crystal, space group, functional, K0 [GPa], lab value
Mo4S4Se3Te, P3m1, PET-OMAD-S+D3(BJ) (machine-learned potential), 75, -
scandium orthoaluminate, R3c, GGA-PBE, 178, ScAlO3 (Pnma): bulk modulus 218 GPa (isothermal equation of state from diffraction to 5.2 GPa)
Sc2GaAlO6 (scandium gallium aluminum oxide), R3, GGA-PBEsol, 189, -
rock-salt hafnium(III) nitride, -, DFT-LDA, 310, bulk modulus 260 GPa
NbV2WSi8 (niobium vanadium tungsten silicide), Pmmm, PET-OMat-S (machine-learned potential), 175, -
Al5NP3As, Imm2, r²SCAN, 99, -
BeHgZnTe3 (beryllium mercury zinc telluride), Cm, MACE-MPA-0+D3(BJ) (machine-learned potential), 53, -
WMoAl10 intermetallic, P312, PET-OMat-S (machine-learned potential), 143, -
Al5PAs4, R3m, GGA-PBEsol, 75, -
Ga2TeSe, R3m, DFT-LDA, 30, -
Bi3Fe3S8, R-3m, MACE-MPA-0 (machine-learned potential), 52, -
beta-anhydrous magnesium chloride, P-3m1, PBE+D4, 21, -
LaAuSb2 (lanthanum gold antimonide), P4/nmm, PET-OMat-S (machine-learned potential), 61, -
rock-salt zinc monosulfide, -, MACE-MPA-0 (machine-learned potential), 84, "bulk modulus 103.6 GPa (6-coordinate, high-pressure phase)"
IrRuNi2Si4 (iridium ruthenium nickel silicide), Pm, PET-OMat-S (machine-learned potential), 174, -
Ca2Mg4PBi3, Cm, PET-MAD-S 1.6+D3(BJ) (machine-learned potential), 40, -
PtRh2Al3 intermetallic, Cmmm, PET-OMAD-S (machine-learned potential), 192, -
CoIn3 intermetallic, P63/mmc, GGA-PBEsol, 50, -
wurtzite aluminium arsenide, P63mc, SevenNet-l3i5+D3(BJ) (machine-learned potential), 73, "AlAs (zincblende, F-43m): bulk modulus 74 GPa"
InCuSSe, Cc, SevenNet-0 (machine-learned potential), 52, -
Rb2SnPbI6, P4/mmm, PET-MAD-S 1.6 (machine-learned potential), 16, -
Mo6GaAs (molybdenum gallium arsenide), Pm-3, PET-OMAD-S (machine-learned potential), 236, -
Cd3InAlO6, R3m, SevenNet-l3i5 (machine-learned potential), 127, -
FePtPd2Ni4 intermetallic, Pmm2, PET-OMat-S (machine-learned potential), 186, -
Cr3CN2, Immm, PET-OMat-S (machine-learned potential), 175, -
Zr2NTe, Pmm2, SevenNet-l3i5 (machine-learned potential), 126, -
NiAgPt2, P4/mmm, MACE-MPA-0 (machine-learned potential), 173, -
cubic perovskite YAlO3, Pm-3m, GGA-PBE, 201, YAlO3 (Pnma): bulk modulus 192 GPa (isothermal equation of state from diffraction to 8.8 GPa)
MgAl2As2 (magnesium aluminum arsenide), R-3m, PBE+D3(BJ), 64, -
NbReMo2S8, P-6m2, rVV10, 53, -
Y2STe2, P-6m2, MACE-MPA-0 (machine-learned potential), 45, -
ScInN2 (scandium indium nitride), P-3m1, PET-OMat-S (machine-learned potential), 177, -